Computed values

With DFT (LDA), we obtain for a 2D sheet of In2SeS in #160 (1L) (remark: doubtful) a hole conductivity effective mass (directional harmonic mean) of 3.410 m_e.
Calculations on K2NaLiTa4O12 in #38 with PW91 (remark: doubtful) yield a hole conductivity effective mass (directional harmonic mean) of 1.731 m_e.
Calculations on CaPbF4 in P21/m with DFT-PBEsol yield a hole conductivity effective mass (directional harmonic mean) of 2.678 m_e.
Calculations on Li4Zn4AsP3 in #215 with DFT-PBE yield a hole conductivity effective mass (directional harmonic mean) of 0.194 m_e and a mixing enthalpy with respect to F-43m LiZnP and F-43m LiZnAs of 3.902 meV per atom.
Calculations on Zn3F2Br4 in #139 with DFT-PBEsol (remark: doubtful) yield a hole conductivity effective mass (directional harmonic mean) of 1.127 m_e.
With rSCAN, we obtain for CsPbI2Cl in P4/mmm a hole conductivity effective mass (directional harmonic mean) of 0.164 m_e.
With PBEsol+D3(BJ), we obtain for delta-GaSe in P63mc a hole conductivity effective mass (directional harmonic mean) of 0.236 m_e. In the lab, GaSe (P63mc) shows a hole mass of 1.33 m_e (film, 2 layers, in the basal plane, room-temperature ARPES).
Calculations on Li4AgCuSb2 in R3m with DFT-PBEsol yield a hole conductivity effective mass (directional harmonic mean) of 0.101 m_e.
With PBE+D3(BJ), we obtain for a 2D sheet of 1T-SnS2 (layer count 3) a hole conductivity effective mass (directional harmonic mean) of 1.992 m_e.
With AM05, we obtain for Li2GeSe2S in Cc (remark: doubtful) a hole conductivity effective mass (directional harmonic mean) of 1.381 m_e.
With DFT-PBE, we obtain for AuCuHgI4 in #16 a hole conductivity effective mass (directional harmonic mean) of 0.380 m_e.
With LDA (VWN), we obtain for skippenite (Bi2Se2Te) a hole conductivity effective mass (directional harmonic mean) of 0.135 m_e.
Calculations on Al2PAs in #8 with DFT-r2SCAN yield a hole conductivity effective mass (directional harmonic mean) of 0.324 m_e.
With mBJ, we obtain for CsAu3S2 in P-3m1 a hole conductivity effective mass (directional harmonic mean) of 0.751 m_e.
With PBE+D3(BJ), we obtain for a sheet of Bi2Sb2SeSTe4 in Cm (2 layers) a hole conductivity effective mass (directional harmonic mean) of 0.428 m_e.
With DFT-PBEsol, we obtain for Li2ScInO4 in #119 a hole conductivity effective mass (directional harmonic mean) of 0.849 m_e, a shear modulus (VRH average) of 62.57 GPa, an isotropic Young's modulus in the Voigt–Reuss–Hill (VRH) scheme of 157.2 GPa, a single-crystal elastic constant C11 of 244.2 GPa and a single-crystal elastic constant C12 of 141.0 GPa.
Calculations on Bi2TaNbO8 in #6 with TPSS yield a hole conductivity effective mass (directional harmonic mean) of 1.574 m_e.
Calculations on Ga5P3As2 in #160 with DFT (LDA) yield a hole conductivity effective mass (directional harmonic mean) of 0.106 m_e.
Calculations on Zn2CdSn3O6 in #8 with DFT (LDA) yield a hole conductivity effective mass (directional harmonic mean) of 0.336 m_e.
Calculations on FeTeS in #31 with PBEsol+U yield a hole conductivity effective mass (directional harmonic mean) of 0.409 m_e.
Calculations on TiBrCl in #129 with DFT (LDA) (remark: doubtful: the gap is so narrow that the bands may be inverted) yield a hole conductivity effective mass (directional harmonic mean) of 1.538 m_e.
Calculations on MgCdCr4Se8 in #216 with DFT-PBEsol yield a hole conductivity effective mass (directional harmonic mean) of 1.631 m_e, a largest local spin magnetic moment μ_spin of 2.823 μ_B and a mixing enthalpy with respect to Fd-3m CdCr2Se4 and Fd-3m MgCr2Se4 of -0.173 meV per atom.
With DFT-PBEsol, we obtain for Cd4Mg3ZnSe3Te5 in Pm a hole conductivity effective mass (directional harmonic mean) of 0.294 m_e and a mixing enthalpy with respect to Pm Cd4Zn4Se3Te5 and Pm Cd4Mg4Se3Te5 of 8.076 meV per atom.
With r2SCAN+D3(BJ), we obtain for Sb2SeTe2 in #160 a hole conductivity effective mass (directional harmonic mean) of 0.226 m_e.
With DFT-PBEsol, we obtain for CdHgZn3S5 in #160 a hole conductivity effective mass (directional harmonic mean) of 0.372 m_e.
Calculations on defect stannite ZnIn2Se4 in #121 with PBE+D3(BJ) yield a hole conductivity effective mass (directional harmonic mean) of 0.223 m_e.
Calculations on Be4Te3Se in #215 with DFT-PBEsol yield a hole conductivity effective mass (directional harmonic mean) of 0.287 m_e, a highest zone-center phonon frequency of the computed cell of 561.8 cm-1 and a mixing enthalpy with respect to F-43m BeTe and F-43m BeSe of 26.03 meV per atom.
Calculations on a 2D sheet of Ga4TeSeS2 with DFT-PBE yield a hole conductivity effective mass (directional harmonic mean) of 0.209 m_e.
With DFT-PBEsol, we obtain for Lu3GaO6 in #148 a hole conductivity effective mass (directional harmonic mean) of 1.947 m_e, a shear modulus (VRH average) of 68.92 GPa, an isotropic Young's modulus in the Voigt–Reuss–Hill (VRH) scheme of 181.9 GPa, a single-crystal elastic constant C11 of 282.9 GPa, a single-crystal elastic constant C12 of 109.9 GPa and a single-crystal elastic constant C13 of 128.5 GPa.
With r2SCAN+D4, we obtain for In3Al2P3As2 in #160 a hole conductivity effective mass (directional harmonic mean) of 0.206 m_e.
With PBE+D3(BJ), we obtain for Sn3ZnO4 in #25 a hole conductivity effective mass (directional harmonic mean) of 0.654 m_e, a shear modulus (VRH average) of 18.94 GPa and an isotropic Young's modulus in the Voigt–Reuss–Hill (VRH) scheme of 47.12 GPa.
With DFT-PBEsol, we obtain for GaAl5AsP5 in #25 a hole conductivity effective mass (directional harmonic mean) of 0.320 m_e.